{"compound": "Ba-Rh-Sn compound BaRh2Sn", "space_group": "R-3m, rhombohedral", "method": "DFT-r2SCAN", "lowest zone-centre optic mode frequency (negative when imaginary) [1/cm]": 55.80, "basal-plane ρ_e-ph at room temperature [μΩ-cm]": 27.07, "phonon-limited resistivity along the c axis at room temperature [μΩ-cm]": 468.8, "electron-phonon coupling strength λ": 0.693, "mean free path of electrons at room temperature [nm]": 4.257}
{"compound": "strontium hafnium sulfide Sr2Hf3S8", "space_group": "C2/m, monoclinic", "system": "at 2 GPa", "method": "rSCAN", "theoretical band-gap energy [eV]": 2.00}
{"compound": "scandium aluminum oxide ScAlO3", "space_group": "P21/m, monoclinic", "method": "PET-OMAD-S (machine-learned potential)", "remark": "without LO-TO splitting", "maximum zone-center phonon frequency (no LO-TO splitting) [1/cm]": 784}
{"compound": "sodium lithium zinc telluride NaLiZnTe2", "space_group": "P3m1, trigonal", "method": "DFT-PBEsol", "m_e* [m0]": 0.11}
{"compound": "rock salt VN", "method": "DFT-HSE06", "electronic density of states near the Fermi level (within about 0.4 eV) [states/eV per atom]": 0.607, "highest Γ-point phonon frequency of the simulation cell [1/cm]": 589.8}
{"compound": "La3Bi6SbAs2", "space_group": "C2/m, monoclinic", "system": "+0.5% biaxial strain in the (010) plane", "method": "DFT-r2SCAN", "largest As–ligand distance in the first coordination shell [Å]": 3.635, "(010) out-of-plane strain [%]": -0.297}
{"compound": "copper silicide Cu3Si", "space_group": "P2/m, monoclinic", "system": "on the lattice of Pt3Si", "method": "DFT-PBEsol", "mean distance to the closest neighbouring atom [Å]": 2.689, "average distance from the Cu site to its first coordination shell [Å]": 2.730}
{"compound": "nickel platinum silver oxide NiPtAg2O4", "space_group": "P2/m, monoclinic", "system": "+1.5% uniaxial strain along [010]", "method": "DFT-r2SCAN", "theoretical direct band gap [eV]": 0.864}
{"compound": "MgPt5", "space_group": "Cmmm", "method": "DFT-r2SCAN", "formation energy [eV per atom]": -0.44}
{"compound": "LaYNb2O8", "space_group": "I-4", "method": "LAK", "remark": "doubtful", "m_e* [m0]": 3.74}
{"compound": "lanthanum gallium tin germanide La2GaSn2Ge", "space_group": "P-6m2, hexagonal", "method": "LDA (VWN)", "electronic density of states near the Fermi level (within about 0.2 eV) [states/eV per atom]": 0.577}
{"compound": "In3Sn2GeSb3", "space_group": "R3", "method": "DFT-HSE06", "theoretical band-gap energy [eV]": 0.00}
{"compound": "zirconium palladium silicide ZrPdSi", "space_group": "P-62m, hexagonal", "method": "MACE-MPA-0 (machine-learned potential)", "polycrystalline shear modulus in the Voigt-Reuss-Hill approximation [GPa]": 78.08, "isotropic Young's modulus in the Voigt–Reuss–Hill (VRH) scheme [GPa]": 200.0, "second-order elastic constant C11 [GPa]": 223.9, "second-order elastic constant C12 [GPa]": 95.41, "second-order elastic constant C13 [GPa]": 124.8, "second-order elastic constant C33 [GPa]": 237.4}
{"compound": "sodium potassium phosphide NaK2P", "space_group": "Fm-3m, cubic", "method": "r²SCAN+D3(BJ)", "m_e* [m0]": 0.16}
{"compound": "CsLi2Cl2I", "space_group": "P21/m, monoclinic", "method": "DFT-r2SCAN", "remark": "without LO-TO splitting", "maximum zone-center phonon frequency (no LO-TO splitting) [1/cm]": 481}
{"compound": "Ti-Fe-Ni-Al compound TiFeNiAl", "space_group": "F-43m, cubic", "system": "+3% biaxial strain in the (001) plane", "method": "mBEEF", "electronic density of states near the Fermi level (within about 0.2 eV) [states/eV per atom]": 0.371, "Fermi velocity averaged over the Fermi surface [10⁵ m/s]": 3.414, "spin polarisation of the electronic states near the Fermi level [%]": 84.73, "largest atomic spin magnetic moment [Bohr magnetons]": 1.189, "strain-induced change in total energy [meV per atom]": 16.92, "average in-plane stress (σ_xx + σ_yy)/2 (tensile > 0) [GPa]": 7.746}
{"compound": "Zr3TaC2N2", "space_group": "R-3m, rhombohedral", "method": "SCAN+rVV10", "formation energy [eV per atom]": -1.49}
{"compound": "Y-Pd-Ag compound Y2PdAg", "space_group": "P4/mmm, tetragonal", "system": "-2% biaxial strain in the (110) plane", "method": "DFT-HSE06", "lowest zone-centre optic mode frequency (negative when imaginary) [1/cm]": 78.47}
{"compound": "SnZn3TeSe3", "space_group": "Pm, monoclinic", "method": "DFT-r2SCAN", "m_e* [m0]": 0.31}
{"compound": "BaAgSeF", "space_group": "P4/nmm", "system": "+2% uniaxial strain along [100]", "method": "DFT-HSE06", "lowest zone-centre optic mode frequency (negative when imaginary) [1/cm]": 47.47}
{"compound": "Ge4SSeTe2", "space_group": "R3m", "method": "PET-OMat-S (machine-learned potential)", "formation energy [eV per atom]": -0.14}
{"compound": "Rh-Cu-Ga compound RhCu2Ga", "space_group": "P4/mmm, tetragonal", "system": "+3% uniaxial strain along [110]", "method": "DFT (LDA)", "atomic volume [Å³/atom]": 12.4}
{"compound": "β-WP2", "system": "+2% biaxial strain in the (001) plane, other dimensions held", "method": "MS-B86bl", "theoretical band-gap energy [eV]": 0.00, "measured": "unstrained WP2 (Cmc21): band gap = 0 eV (a metal, no gap)"}
{"compound": "ordered Cd0.75Zn0.25S0.25Te0.75", "space_group": "R3m, rhombohedral", "system": "+1.5% biaxial strain in the (11-20) plane", "method": "PET-OMat-S+D3(BJ) (machine-learned potential)", "remark": "without LO-TO splitting", "maximum zone-center phonon frequency (no LO-TO splitting) [1/cm]": 261}
{"compound": "potassium thallium indium chloride KTlIn2Cl4", "space_group": "P2/m, monoclinic", "method": "r²SCAN+rVV10", "atomic volume [Å³/atom]": 31.5}
{"compound": "BaScAgTeSe2", "space_group": "Cmc21, orthorhombic", "method": "DFT-HSE06", "theoretical band-gap energy [eV]": 1.63}
{"compound": "Zr-Pt-In compound Zr6PtIn", "space_group": "Pm-3, cubic", "method": "DFT-r2SCAN", "atomic volume [Å³/atom]": 21.2}
{"compound": "Ba-Mg-Zn compound Ba3Mg2Zn", "space_group": "P4/mmm, tetragonal", "method": "DFT-r2SCAN", "ρλ figure of merit for c-axis transport [10⁻¹⁶ Ω m²]": 21.03}
{"compound": "tantalum tungsten germanide Ta2W3Ge", "space_group": "R-3m, rhombohedral", "method": "WC", "atomic volume [Å³/atom]": 16.6}
{"compound": "strontium lanthanum oxide Sr3La4O9", "space_group": "R32, rhombohedral", "method": "DFT-r2SCAN", "lowest zone-centre optic mode frequency (negative when imaginary) [1/cm]": -58.29, "mean high-frequency relative permittivity": 3.804, "mean long-wavelength refractive index": 1.950, "n_e − n_o": -0.004}
{"compound": "ordered Ta0.5Nb0.5MoP2", "space_group": "Amm2, orthorhombic", "method": "r²SCAN+SOC", "electronic density of states near the Fermi level (within about 0.2 eV) [states/eV per atom]": 0.446}
{"compound": "Ti3Ir2NiAl3", "space_group": "P-62m", "system": "+4.5% biaxial strain in the (0001) plane, other dimensions held", "method": "MACE-MPA-0 (machine-learned potential)", "remark": "without LO-TO splitting", "maximum zone-center phonon frequency (no LO-TO splitting) [1/cm]": 255}